| compound | symmetry | case | method | remark | result | measured |
|---|---|---|---|---|---|---|
| Pd$_2$Ca$_4$N(100) surface | No. 139 | 4.7 Å thick film | HSE | doubtful: it includes the strain energy of another functional's geometry | E$_{surf}$ 0.59 J/m² | - |
| Ga$_2$CuSc | No. 123 | W atom occupying a Sc lattice site, 1 of 8 replaced | r²SCAN | - | density of electronic states g(E) within roughly 0.4 eV on either side of the Fermi level 0.417 states/eV per atom | - |
| In2Ga2Se3Te | Pm | - | LDA | - | theoretical electronic band gap 0.23 eV | - |
| Sc2SnGeSb2Te8 | Pm | - | r2SCAN+rVV10 | - | density 5.966 g/cc; mean NN distance 2.933 Å; length of lattice vector a 7.361 Å; length of lattice vector b 4.243 Å; c lattice constant 13.99 Å; β (conventional cell) 100.0 deg | - |
| CrAl | Imma | neutral Cr vacancy, 36-atom cell, Al-rich | GGA-PBEsol | doubtful: the cells may be in different spin or electronic states, so their differences needn't come from the stated change | formation enthalpy 1.28 eV | - |
| In$_5$P$_2$AsSb$_2$ | No. 8 | neutral In-on-P antisite, supercell size: 30 atoms, reference: pure elements | r²SCAN | doubtful | formation enthalpy 2.01 eV | - |
| RhCaP | No. 109 | - | PET-MAD-S 1.6 (machine-learned potential) | without LO-TO splitting | highest Γ-point phonon frequency 377 cm^-1 | - |
| V$_5$Ba$_5$O$_{14}$ | No. 164 | Cr atom occupying a vanadium lattice site (site 2 of 3), 1 of 5 replaced | HSE | doubtful | total magnetization of the cell 5.958 Bohr magnetons; largest local magnetic moment (spin contribution) 2.830 Bohr magnetons | - |
| In2SSeTe | Cm | - | rVV10 | - | length of lattice vector a 6.978 Å; length of lattice vector b 4.034 Å; c lattice constant 9.767 Å; density 5.657 g/cc; mean NN distance 2.802 Å; β (conventional cell) 90.04 deg | - |
| CaCuZnAl | R3m | neutral Ca vacancy, 32-atom cell | HSE | - | density of electronic states g(E) within roughly 0.4 eV on either side of the Fermi level 0.312 states/eV per atom | - |
| W$_8$Ta$_2$Ti(100) surface | No. 12 | 15.6 Å thick film | MACE-MPA-0 (machine-learned potential) | - | E$_{surf}$ 3.38 J/m² | - |
| Al$_3$Cu$_3$Pt$_4$ | No. 1 | - | GGA-PBEsol | - | density of electronic states g(E) within roughly 0.4 eV on either side of the Fermi level 0.404 states/eV per atom | - |
| Co$_9$YSi$_2$ | No. 141 | Pt atom occupying a Co lattice site (12-fold site), 1 of 18 replaced | N12 | doubtful: it includes the strain energy of another functional's geometry | substitutional energy -0.60 eV | - |
| face-centered cubic Ru(110) surface | - | 12.0 Å thick film | r²SCAN | - | density of electronic states g(E) within roughly 0.2 eV on either side of the Fermi level 1.107 states/eV per atom | - |
| Al$_3$Ga$_5$P$_8$ | No. 8 | Ge atom occupying a P lattice site (site 4 of 8), 1 of 16 replaced | AM05 | doubtful: the moment doesn't fit the electron count, so bands are partly filled on this k-mesh | total magnetization of the cell 0.556 Bohr magnetons; largest local magnetic moment (spin contribution) 0.111 Bohr magnetons | - |
| ilmenite-type ZnSiO3 | R-3 | As substituting for Si, 1 in 8 | r2SCAN+D3(BJ) | doubtful: it includes the strain energy of another functional's geometry | substitutional energy 6.70 eV | - |
| GaLaSe$_2$ | No. 5 | - | LDA | - | theoretical electronic gap between occupied and empty levels 0.000 eV | - |
| Pd$_6$ScSb | No. 123 | neutral O interstitial, supercell size: 32 atoms, reference: pure elements | N12 | doubtful: it includes the strain energy of another functional's geometry | formation enthalpy 0.09 eV | - |
| BiPtCe | No. 216 | - | LDA | - | density of electronic states g(E) within roughly 0.2 eV on either side of the Fermi level 3.135 states/eV per atom; mean magnitude of the group velocity on the Fermi surface 0.499 10⁵ m/s; spin polarisation in the vicinity of the Fermi level 73.10 %; largest local magnetic moment (spin contribution) 0.680 Bohr magnetons | - |
| MgSc2SnO6 | P-3m1 | (10-10) surface, 8.7 Å film | r2SCAN+D3(BJ)-ATM | - | electron affinity 3.67 eV | - |
| Ga$_2$MgGeO$_6$(010) surface | No. 15 | 10.4 Å thick film | HSE | - | theoretical electronic band gap 3.69 eV | - |
| Mg2Zn5O7 | Immm | Cu substituting for Zn (site 2 of 3), 10% Cu | r2SCANh | - | theoretical largest E$_g$ near the Fermi energy 2.484 eV; theoretical electronic gap between occupied and empty levels 2.484 eV; total magnetization of the cell 1 Bohr magnetons; largest local magnetic moment (spin contribution) 0.693 Bohr magnetons | - |
| La$_3$P$_2$(11$\bar{2}$0) surface | No. 166 | 8.3 Å thick film | GGA-PBEsol | - | E$_{surf}$ 1.04 J/m² | - |
| Sn$_2$Sr$_5$ | - | film with its surfaces parallel to the (001) planes, thickness: approx. 8 Å | GGA-PBEsol | - | density of electronic states g(E) within roughly 0.2 eV on either side of the Fermi level 0.717 states/eV per atom | - |
| GaZn$_2$Y(10$\bar{1}$0) surface | No. 194 | 7.4 Å thick film | PET-OMat-S (machine-learned potential) | - | E$_{surf}$ 1.10 J/m² | - |
| PdCoV$_2$ | No. 123 | - | SevenNet-l3i5 (machine-learned potential) | - | enthalpy of formation -0.19 eV per atom | - |
| NiPtTi$_2$Si$_2$ | No. 160 | Y atom occupying a Ti lattice site (10-fold site), 1 of 8 replaced | r²SCAN | - | theoretical largest E$_g$ near the Fermi energy 1.037 eV; theoretical electronic gap between occupied and empty levels 0.000 eV | - |
| InAlV$_{16}$ | No. 12 | - | GGA-PBEsol | - | cell volume per atom 13.6 Å^3/atom | - |
| SnZr$_4$PN$_2$(11$\bar{2}$0) surface | No. 187 | 5.0 Å thick film | SevenNet-0 (machine-learned potential) | - | E$_{surf}$ 1.38 J/m² | - |
| ZnNaKO$_2$(001) surface | No. 15 | 6.7 Å thick film | r²SCAN | - | valence band maximum below the vacuum level 3.92 eV | - |
| MoV$_5$(110) surface | No. 12 | 11.0 Å thick film | HISS | - | density of electronic states g(E) within roughly 0.2 eV on either side of the Fermi level 0.775 states/eV per atom | - |
| alpha-PbO2-type SnO$_2$ | No. 60 | - | HSE | - | theoretical largest E$_g$ near the Fermi energy 3.155 eV; theoretical electronic gap between occupied and empty levels 3.155 eV | SnO2 (Pbcn): band gap = 3.74 eV (film, optical transmission) |